Computed values

When UCo2Ge2 in I4/mmm is calculated with HSE06 (remark: doubtful), the volume is 16.8 Å³/atom. Experimentally, UCo2Ge2 (I4/mmm) has a volume of 15.81 Å³/atom (diffraction).
When Sr3Fe2O4Cl2 in No. 139 is calculated with r²SCAN, the volume is 16.1 Å³/atom.
We ran PBEsol on HgCd3S4 in No. 160 and found that its volume is 25.0 Å³/atom.
When In4AlP4Sb in Imm2 is calculated with PBEsol, the volume is 25.9 Å³/atom.
When Na2LaInSe4 in No. 10 is calculated with PBEsol, the volume is 25.9 Å³/atom.
When KMg4Bi3 in No. 123 is calculated with r²SCAN, the volume is 32.0 Å³/atom.
When FeCo2Ni2Pt in No. 38 (Amm2 atomic arrangement with 57% mixed pairs) is calculated with PBEsol, the volume is 11.4 Å³/atom.
We ran r²SCAN on Ti4CoNiAl5 in Pm and found that its volume is 15.3 Å³/atom.
We ran PET-OMat-S (machine-learned potential) on Sn3Ge2Si7 in No. 8 (+1.2% uniaxial deformation along [001]) and found that its volume is 24.4 Å³/atom.
When YPtPO in No. 129 is calculated with r²SCAN, the volume is 16.2 Å³/atom.
When R-Nb2O5 in No. 12 is calculated with rVV10, the volume is 14.4 Å³/atom. In the lab, it shows a volume of 14.64 Å³/atom (diffraction).
When C18H10F2N2O4 in P-1 (at 1 GPa) is calculated with HSE06+D3(BJ), the volume is 9.5 Å³/atom. Experiment gives C18H10F2N2O4 (P-1) at ambient pressure a volume of 10.92 Å³/atom (293 K, diffraction).